{"formula": "monoclinic Au2ScCrS4", "sg": "C2/c, no. 15", "xc": "DFT (r2SCAN)", "largest altermagnetic band splitting [eV]": 0.25, "mean altermagnetic band splitting [eV]": 0.038, "energy of the lowest non-altermagnetic order relative to the lowest altermagnetic order [meV per magnetic atom]": 1.1}
{"formula": "monoclinic GeTaN3", "sg": "C2/m, no. 12", "xc": "DFT (r2SCAN)", "ΔH_f [eV per atom]": -0.68}
{"formula": "α-bismuth(III) telluride", "xc": "r²SCAN+rVV10", "magnetic moment per atom [μB per atom]": 0.00}
{"formula": "monoclinic SiPN3", "sg": "Cc, no. 9", "xc": "DFT (r2SCAN)", "G [GPa]": 117, "tensile modulus [GPa]": 277}
{"formula": "rock-salt SnSe", "sg": "Fm-3m", "xc": "r²SCAN+rVV10", "magnetic moment per atom [μB per atom]": 0.00}
{"formula": "tetragonal Mg5Ni3O8 (001)", "sg": "I4/mmm, no. 139", "xc": "DFT (r2SCAN)", "specific surface energy [J m-2]": 1.14}
{"formula": "trigonal Ca(BrO3)2", "sg": "P-3, no. 147", "xc": "r²SCAN+rVV10", "magnetic moment per atom [μB per atom]": 0.00}
{"formula": "T2-MgAl2C2", "sg": "P-3m1", "case": "(01-12) surface", "xc": "DFT (r2SCAN)", "specific surface energy [J m-2]": 1.75}
{"formula": "rhombohedral Li3GeS2", "sg": "R-3m, no. 166", "xc": "DFT (r2SCAN)", "V/N [Å^3/atom]": 17.8}
{"formula": "orthorhombic LiSi2N3", "sg": "Cmc2_1, no. 36", "xc": "PBE0", "computed band-gap energy [eV]": 7.26, "lab value": "band gap 6.4 eV (powder)"}
{"formula": "hexagonal chromium mononitride (CrN)", "sg": "P-6m2, no. 187", "xc": "DFT (r2SCAN)", "V/N [Å^3/atom]": 8.5, "lab value": "CrN (Fm-3m): volume 8.92 Å³/atom (diffraction)"}
{"formula": "trigonal FrRb2NaRu2O8", "sg": "P-3m1, no. 164", "xc": "DFT (r2SCAN)", "max. atomic moment [μ_B]": 0.78, "saturation magnetic polarisation J_s [T]": 0.00, "FM stabilisation energy against the most favourable competing order [meV per magnetic atom]": -5}
{"formula": "tetragonal GdV", "sg": "P4/nmm, no. 129", "xc": "DFT (r2SCAN)", "magnetic moment per atom [μB per atom]": 0.00}
{"formula": "monoclinic Li36Ni9Ge2O31", "sg": "C2, no. 5", "xc": "r²SCAN+U", "V/N [Å^3/atom]": 9.2}
{"formula": "orthorhombic ScAsS", "sg": "Pnma, no. 62", "xc": "DFT (r2SCAN)", "mass density [g/cm^3]": 4.26, "energy above the convex hull of competing phases [meV per atom]": 110, "cohesion energy [eV per atom]": 4.74}
{"formula": "trigonal Ni3Fe8TeO18", "sg": "P3, no. 143", "xc": "r²SCAN+U", "remark": "the magnetic order is undecided", "magnetic moment per atom [μB per atom]": 0.07}